Computed values

r²SCAN predicts that Na2PdC2 (space group P-3m1) has a modulus of elasticity in shear of 21 GPa and an elastic modulus (E) of 56 GPa. r²SCAN gives Sc3TlB (space group Pm-3m) a volume per atom of 20.4 Å3/atom. Experimentally, it has a volume of 18.47 Å³/atom (diffraction). a learned potential, harmonic, on a structure that the potential relaxed and DFT didn't gives Ge1 Sb3 Se6 (space group R3) a lowest Γ-point optical phonon frequency from a machine-learned potential (negative if imaginary) of 13 cm^-1, a highest Γ-point phonon frequency without LO-TO splitting (machine-learning potential) of 238 cm^-1, a lowest vibrational wavenumber among modes that double the unit cell (machine-learned force field, negative when imaginary) of 15 cm^-1 and a highest phonon frequency from a machine-learned interatomic potential of 238 cm^-1. r²SCAN gives Ca6 Mg2 N1 (space group Fm-3m) a bulk elastic modulus of 28 GPa. r2SCAN+rVV10 predicts that S1 Sb4 Sc5 (space group R-3m) has a modulus of elasticity in shear of 46 GPa and an elastic modulus (E) of 114 GPa. r²SCAN predicts that the (310) surface of FePd4 (space group I4/m) has a WF of 4.74 eV. r²SCAN predicts that Hf2ZrO (space group Cc) has a calculated band gap of 0.00 eV. r²SCAN gives K1 O2 Tl1 (space group P6_3/mmc) a net magnetic moment μ of 0.00 Bohr magnetons per atom. HSE gives Al1 Ge1 H1 Sr1 (space group P3m1) a calculated band gap of 1.22 eV. r2SCAN, with independent particles predicts that Ag5 Ba12 K1 (space group Immm) has a k (film, λ = 193 nm) of 0.90 and a film n at 193 nm of 0.74. harmonic phonons in HSE06 (as a correction to r2SCAN's) gives Al1 B2 Lu1 O6 (space group R-3) an average vibrational frequency calculated with the HSE06 hybrid functional of 562 cm^-1, a vibrational zero-point energy (ZPE) with the HSE06 hybrid functional of 104.6 meV/atom, a wavenumber of the softest cell-doubling phonon with the HSE06 hybrid functional (negative when imaginary) of 77 cm^-1 and a maximum phonon frequency (HSE06) of 1430 cm^-1. r²SCAN predicts that the (001) surface of AgIn2SbTe2 (space group I-4m2) has a surface energy γ of 0.19 J m-2. strained cells' levels (r2SCAN, without spin-orbit coupling) gives Ba3Co(CN)3 (space group P63/m) a deformation potential constant for holes of 1.7 eV. r²SCAN predicts that FeSi-type OsSi has a TDDFT absorption depth at 30.4 nm of 24.2 nm, a TDDFT absorption depth at 58.4 nm of 6.8 nm, a TD-DFT reflectivity R at λ = 30.4 nm of 1.23 % and a TD-DFT reflectivity R at λ = 58.4 nm of 39.9 %. r2SCAN+rVV10 predicts that In1 Ni3 Se2 Sn1 (space group R-3m) has a mass density of 8.02 g/cm³, an energy above the lowest-energy combination of other phases of 44 meV/atom, an atomisation energy per atom of 4.10 eV per atom and a Fermi-level density of states of 0.47 per eV per atom. r²SCAN gives Co8N (space group Fm-3m) a ΔEf of 0.08 eV per atom. AMSET without the carriers' screening of phonons (r2SCAN's bands fitted to HSE06's, with spin-orbit coupling) gives ordered SrSe0.5S0.5 (space group R-3m) an AMSET-calculated hole mobility μh at 600 K of 4 cm²/(V s), an AMSET power factor S²σ at optimal hole doping at 600 K of 3.1 μW/(cm K²), an AMSET thermopower at 600 K for 10¹⁹ cm⁻³ hole doping of 395 μV K⁻¹, a dimensionless figure of merit at 600 K, optimized over hole concentration, for an assumed phonon thermal conductivity of 0.16, an AMSET hole mobility along the second-best axis at 600 K of 5 cm²/(V s) and an intrinsic hole–polar-phonon scattering rate at 600 K of 437.5 per ps. r2SCAN+rVV10 gives ordered MgSe0.75S0.25 (space group P-43m) a net magnetic moment μ of 0.00 Bohr magnetons per atom. r²SCAN predicts that Bi2 Mg1 Mn1 O6 (space group P2_1/c) has a mass density of 8.47 g/cm³, an energy above the lowest-energy combination of other phases of 16 meV/atom and an atomisation energy per atom of 4.51 eV per atom. r2SCAN+rVV10 gives La3 O1 Zn1 (space group Imma) a ΔEf of -1.38 eV per atom. r2SCAN+rVV10 gives Cd1 Mg1 Se4 Zn2 (space group I-42m) a volume per atom of 24.7 Å3/atom. HSE gives Ag2 Ge1 O3 (space group P2_12_12_1) a net magnetic moment μ of 0.00 Bohr magnetons per atom. r²SCAN predicts that BeAl2SiN4 (space group I-42m) has a mass density of 3.25 g/cm³, an energy above the lowest-energy combination of other phases of 50 meV/atom and an atomisation energy per atom of 5.82 eV per atom. r²SCAN gives Hf1 O2 (space group Pca2_1) a κL along the highest-κ direction at 300 K (r2SCAN, BTE) of 12.37 W m-1 K-1.